DFT results

When MgZn2O3 (space group Cmc21) (Cmc21 order with 56% unlike pairs) is calculated with PBE0@PBE, the theoretical band gap is 3.96 eV. Measurements on MgZn2O3 (alloy, P63mc) find a band gap of 3.99 eV (film, optical transmission). We ran PBE0 on AlGaPSb (space group #119) and found that its theoretical band gap is 1.72 eV. When Nb₂CaBaO₆ (space group #123) (at 10 GPa) is calculated with CHGNet 0.3.0 (machine-learned potential), the volume per atom is 13.1 Å³/atom. We ran Tersoff (force field) on Ge₅Si (space group #44) (+1.5% biaxial strain in the (001) plane) and found that its volume per atom is 22.6 Å³/atom. We ran GGA-PBEsol on TiSiC₂ (space group #160) (on the lattice of TaSiC2) and found that its ⟨dNN⟩ is 1.962 Å and its mean bond length between the Ti site and its 4 nearest neighbours is 2.048 Å. We ran EAM (force field) on Pd₆PtFe (space group #63) and found that its modulus of rigidity (Hill average) is 60.07 GPa, its Young's modulus (Voigt–Reuss–Hill average) is 163.6 GPa, its VRH Poisson's ratio is 0.362, its polycrystalline longitudinal elastic wave velocity vl is 4.633 km s⁻¹, its transverse elastic wave velocity in the polycrystal is 2.156 km s⁻¹ and its elastic Debye temperature θD is 297.9 K. When Hf3TiO8 (space group P-4m2) is calculated with AM05, the theoretical band gap is 2.28 eV. When Pt2NiPdGe2Si2 (space group Pm) is calculated with GGA-PBEsol, the a-axis length is 5.492 Å, the b is 3.553 Å, the unit-cell edge length c is 6.049 Å, the crystal density is 10.64 g/cm3, the ⟨dNN⟩ is 2.401 Å and the lattice angle β of the conventional cell is 90.10 degrees. When hexagonal close-packed ruthenium (+1% biaxial strain in the (0001) plane, other dimensions held) is calculated with GFN1-xTB (tight binding), the energy relative to the unstrained structure is 4.586 meV atom⁻¹ and the mean in-plane stress (negative in compression) is 4.861 GPa. We ran GGA-PBE on Cd₂HgSSe₂ (space group #44) and found that its ΔEf is -0.47 eV per atom. We ran PBE+U on Cr₂Rb₃O₂F₇ (space group #15) and found that its volume per atom is 17.3 Å³/atom. When pyrochlore silver tantalate (-1.2% biaxial strain in the (110) plane) is calculated with MACE-MPA-0 (machine-learned potential), the volume per atom is 14.4 Å³/atom. Experiment gives unstrained AgTaO3 (R3c) a volume of 12.10 Å³/atom (diffraction).